Simulation summary

We ran MACE-MPA-0 (machine-learned potential) on TiW6 (No. 69) and found that its V/N is 16.1 Å^3/atom.
We ran r²SCAN on a neutral Cu interstitial in MgHgZnTe3 (P3m1) (24-atom cell, from the pure elements) (remark: doubtful: it includes the strain energy of another functional's geometry) and found that its defect formation energy is 1.53 eV.
We ran r²SCAN on Y substituting for Ta in a sheet of TaSnS4 (1 in 6) and found that its unit-cell edge length a is 3.622 Å, its unit-cell parameter b is 6.462 Å, its out-of-plane distance between the outermost atoms is 3.138 Å, its doped-site bond distance d_avg, averaged over the 6 nearest neighbours is 2.723 Å and its change in the in-plane area per atom is 1.501 %.
We ran SevenNet-l3i5 (machine-learned potential) on In3PSb2 (Pmm2) and found that its V/N is 33.0 Å^3/atom.
We ran LDA on the (11-20) surface of MgTiB4 (P6/mmm) (4.5 Å film) and found that its average nearest-neighbour interatomic distance is 1.892 Å, its slab thickness d between the centres of the outermost atoms is 3.392 Å and its shortest interatomic distance is 1.620 Å.
When Ni4GeSi3 (No. 146) is calculated with MS2, the density of states within about 0.4 eV of the Fermi energy is 0.364 states/eV per atom.
We ran SevenNet-l3i5 (machine-learned potential) on EuCd2As2 (P-3m1) and found that its V/N is 25.8 Å^3/atom.
We ran GGA-PBE on orthorhombic calcium dichloride (No. 58) and found that its V/N is 29.0 Å^3/atom. In the lab, CaCl2 (Pnnm) shows a volume of 28.09 Å³/atom (diffraction).
When the (100) surface of ZrTa4C5 (C2/m) (13.7 Å film) is calculated with PET-MAD-S 1.6 (machine-learned potential), the surface formation energy is 3.63 J m-2.
When a neutral tantalum vacancy defect (VTa) (site 2 of 2) in LaYTa2O8 (No. 3) (24-atom simulation cell) is calculated with GGA-PBE, the theoretical largest eigenvalue gap in the neighborhood of the Fermi level is 2.719 eV and the theoretical energy of the lowest unoccupied state relative to the highest occupied state is 0.355 eV.
We ran rSCAN on Al substituting for Ge in SnGe2SiO8 (C2) (1 in 4) and found that its theoretical largest eigenvalue gap in the neighborhood of the Fermi level is 3.337 eV and its theoretical energy of the lowest unoccupied state relative to the highest occupied state is 0.218 eV.
We ran HSE06 on an isolated sheet of TiHf2S6 and found that its IP is 6.63 eV.
When TiSiN2O (No. 8) is calculated with SevenNet-0 (machine-learned potential), the V/N is 13.4 Å^3/atom.
When an isolated sheet of WMoS2Te2 (No. 8) (2-layer slab) is calculated with HSE06@PBE, the CBM depth below vacuum is 3.53 eV.
We ran PET-MAD-S 1.6 (machine-learned potential) on epsilon-titanium(II) hydride(101) (film 7.6 angstroms in thickness) and found that its surface formation energy is 1.11 J m-2.
We ran LDA on TlGaTe2 (thallium gallium ditelluride) (No. 140) (remark: doubtful: the gap is so narrow that the bands may be crossed or inverted) and found that its theoretical lowest direct bandgap is 0.161 eV.
We ran PBE+D3(BJ) on an isolated sheet of TiSnS4 (No. 12) (thickness 1 layer) and found that its cleaving energy is 0.39 J m-2.
When Pd4Te5Se3 (No. 156) is calculated with GGA-PBE (remark: doubtful: it includes the strain energy of another functional's geometry), the mixing energy relative to PdTe2 and PdSe2 in the P-3m1 structure is -9.566 meV per atom.
When GeSiCSn(11-20) (No. 160) (film 7.5 angstroms in thickness) is calculated with PBE+D3 (remark: doubtful: it includes the strain energy of another functional's geometry), the surface formation energy is 1.22 J m-2.
We ran r2SCAN+D3(BJ) on trigonal antimony(III) iodide and found that its V/N is 41.6 Å^3/atom. As measured, it has a volume of 42.20 Å³/atom (diffraction).
When a neutral palladium vacancy defect (VPd) in RuPdSi4 (No. 166) (24-atom simulation cell) is calculated with rSCAN, the density of states within about 0.4 eV of the Fermi energy is 0.339 states/eV per atom.
When a neutral Pb vacancy (site 1 of 2) in MgGePb2N4 (I-4) (32-atom cell) is calculated with LDA, the average outward displacement of the defect's nearest neighbors is 0.072 Å and the greatest distance moved by any host atom is 0.430 Å.
When a neutral tungsten-on-selenium antisite defect (WSe) (site 4 of 4) in NbWMo2Se8 (No. 187) (36-atom host supercell, chemical potentials taken from the elemental phases) is calculated with optB88-vdW (remark: doubtful: it includes the strain energy of another functional's geometry), the defect formation energy is 5.16 eV.
We ran GGA-PBE on Au3Cu (P4/mmm) and found that its density of states within about 0.4 eV of the Fermi energy is 0.284 states/eV per atom.
We ran SCAN on SnGeSe2 (No. 26) (remark: doubtful) and found that its average electron effective mass is 0.26 m_e.
When In2PSb(11-20) (No. 160) (film 8.9 angstroms in thickness) is calculated with GGA-PBE, the average nearest-neighbour interatomic distance is 2.640 Å, the slab thickness d between the centres of the outermost atoms is 7.783 Å and the shortest interatomic distance is 2.555 Å.
When HYO2 (Pmn21) is calculated with rSCAN (remark: doubtful: it includes the strain energy of another functional's geometry), the heat of formation is -2.86 eV/atom.
We ran GGA-PBEsol on CuAu-type NaBi and found that its unit-cell edge length a is 3.389 Å, its c is 4.840 Å, its crystal density is 6.929 g cm⁻³, its average nearest-neighbour interatomic distance is 3.389 Å and its shortest interatomic distance is 3.389 Å. In the lab, it shows a = 3.46 Å (tetragonally distorted CsCl (AuCu type), CsCl-like cell, one formula unit) and a density of 6.65 g/cm³ (X-ray).
When HfZr2TiO8 (I-4) is calculated with AM05, the theoretical largest eigenvalue gap in the neighborhood of the Fermi level is 3.384 eV and the theoretical energy of the lowest unoccupied state relative to the highest occupied state is 3.384 eV.
We ran GGA-PBE on SiGe7 (P-43m) (remark: doubtful: the k-mesh, or the interpolation on it, may be too coarse) and found that its highest Γ-point phonon frequency of the simulation cell is 339.4 cm^-1.
When aluminum-site mercury (HgAl) (site 1 of 3) in LuAl3O6 (No. 146) (1 of 12 replaced) is calculated with GGA-PBEsol (remark: doubtful), the ΔE_sub is 8.78 eV.
We ran LDA on MgZnO2(11-20) (No. 160) (film 8.0 angstroms in thickness) and found that its theoretical lowest direct bandgap is 1.856 eV. When MgZnO2 (alloy, P63mc) is measured, the band gap is 4.5 eV (film).